DFT results

Q: What does r2SCAN meta-GGA give for Al2SiO4F2 (Pnma)?
A: The bulk modulus B0 is 165 GPa.
As measured, it has a bulk modulus of 170.1 GPa (topaz, single crystal, 293 K, Reuss value from single-crystal elastic constants).

Task: estimate the r2SCAN+U result for the (100) surface of AlTi15O32 (I-4m2) (on: anion).
Answer: H adsorption energy at an anion site -2.93 eV

Task: estimate the r2SCAN meta-GGA result for Cu2HIIrLa4Si3 (P3m1).
Answer: ΔEf -0.88 eV atom⁻¹

Task: estimate the r2SCAN+rVV10 result for Ca2Se5Tb2 (P-3m1).
Answer: bulk modulus B0 38 GPa

Task: estimate the r2SCAN meta-GGA result for the (21-30) surface of wurtzite AlAs (P63mc).
Answer: surface energy 0.79 J/m²

Task: estimate the r2SCAN+rVV10 result for HfMg2O4 (P4122).
Answer: ΔEf -3.35 eV atom⁻¹

Task: estimate the a learned potential, on slabs that it relaxed and DFT didn't result for HfSiV (Pnma).
Answer: ⟨γ⟩_Wulff (MLIP-relaxed slabs, not DFT-relaxed) 2.72 J/m², Wulff area fraction of the main facet family from slabs relaxed with a machine-learning potential but not with DFT 26 %, equilibrium morphology flatness from MLFF-optimised slabs without DFT re-optimisation 1.01, equilibrium crystal shape (ECS) elongation from MLFF-relaxed slabs without DFT relaxation 1.04 and ECS sphericity from MLFF-relaxed slabs without DFT relaxation 0.96

Task: estimate the r2SCANh result for CuN4NaTa2 (P-3m1).
Answer: volume per atom 12.1 Å3/atom

Q: What does r2SCAN meta-GGA give for BiTh3 (P4/nmm) (NM calculation)?
A: The volume per atom is 33.3 Å3/atom.

Q: What does r2SCAN+rVV10 give for Ag4I4S18W9 (C2)?
A: The density is 6.61 g cm⁻³, the energy above the convex hull of competing phases is 51 meV per atom and the cohesive energy per atom is 4.99 eV atom⁻¹.

Q: What does r2SCAN meta-GGA give for CuHf2N9Sc6 (R-3m)?
A: The ΔEf is -1.93 eV atom⁻¹.

Q: What does r2SCAN meta-GGA give for the neutral V_Ga defect in Ga3O12Ti2Y3 (Ia-3d)?
A: The change in total cell magnetization due to one vacancy is -0.23 Bohr magnetons.

Task: estimate the r2SCAN meta-GGA result for GeHf9Te17 (P3m1).
Answer: density 7.49 g cm⁻³, energy above the convex hull of competing phases 79 meV per atom, cohesive energy per atom 4.58 eV atom⁻¹ and Fermi-level density of states 0.27 per eV per atom

Q: What does r2SCAN meta-GGA give for Mg2Ni3Pt (Cmcm)?
A: The bulk modulus B0 is 138 GPa.

Task: estimate the r2SCAN+U result for MnN (P4/mmm).
Answer: density 5.19 g cm⁻³, energy above the convex hull of competing phases 92 meV per atom and Fermi-level density of states 0.24 per eV per atom

Task: estimate the r2SCAN meta-GGA result for Na9Ag3BiNb3O16 (R3m).
Answer: bulk modulus B0 76 GPa

Q: What does G0W0 with spin-orbit coupling give for Br6Ga2Sr (R3)?
A: The calculated Eg is 5.38 eV.

Q: What does r2SCAN meta-GGA give for CaGa2Pd2 (Fddd)?
A: The net spin moment is 0.00 μ_B/atom.

Q: What does r2SCAN meta-GGA give for Ca2CuRuO6 (P21/c)?
A: The net spin moment is 0.00 μ_B/atom.

Q: What does r2SCAN meta-GGA give for Ag8Ba2Cd6Pd3 (R-3m)?
A: The density is 8.79 g cm⁻³, the energy above the convex hull of competing phases is 28 meV per atom, the cohesive energy per atom is 2.67 eV atom⁻¹ and the Fermi-level density of states is 0.39 per eV per atom.

Q: What does r2SCAN+rVV10 give for B36N36Ni (P3m1)?
A: The net spin moment is 0.00 μ_B/atom.

Task: estimate the r2SCAN+rVV10 result for Be5Cd2Hg3Te10 (I-42d).
Answer: ε_static (point-charge screening) 12.6

Task: estimate the r2SCAN meta-GGA result for LaSc7Au8Ge8 (P3m1).
Answer: net spin moment 0.00 μ_B/atom

Q: What does r2SCAN meta-GGA give for LiV4Zn3 (C2/m)?
A: The net spin moment is 0.00 μ_B/atom.

Q: What does HSE06 hybrid DFT give for Be2MgTe4Zn (P21)?
A: The calculated Eg is 2.79 eV.

Q: What does r2SCAN meta-GGA give for AlIr3Ti2(310) surface (C2/m)?
A: The surface energy is 1.93 J/m².

Task: estimate the r2SCAN meta-GGA result for GaPt2Sb (Pmmn).
Answer: net spin moment 0.00 μ_B/atom

Q: What does DD-r2SCANH with spin-orbit coupling give for beta-OPb (Pbcm)?
A: The calculated Eg is 3.46 eV.
Experiment gives it a band gap of 2.7 eV (at an unstated temperature).

Q: What does HSE06 hybrid DFT give for MgNiO10Ti3Zr (P2/m)?
A: The calculated smallest direct band-gap energy Eg,dir is 3.54 eV and the energy above the convex hull of competing phases is 46 meV per atom.

Task: estimate the MS2 result for CrLaN3 (C2/c).
Answer: density 4.96 g cm⁻³

Task: estimate the DFT (PBEsol) result for MoSiTb (Pmmn).
Answer: density 8.29 g cm⁻³, energy above the convex hull of competing phases 33 meV per atom and Fermi-level density of states 0.84 per eV per atom

Q: What does r2SCAN meta-GGA give for Na2O3Si (Cmc21)?
A: The density is 2.67 g cm⁻³, the energy above the convex hull of competing phases is -47 meV per atom and the cohesive energy per atom is 5.11 eV atom⁻¹.
As measured, Na2O3Si (Cmc21) has a density of 2.61 g/cm³ (orthorhombic, 293 K).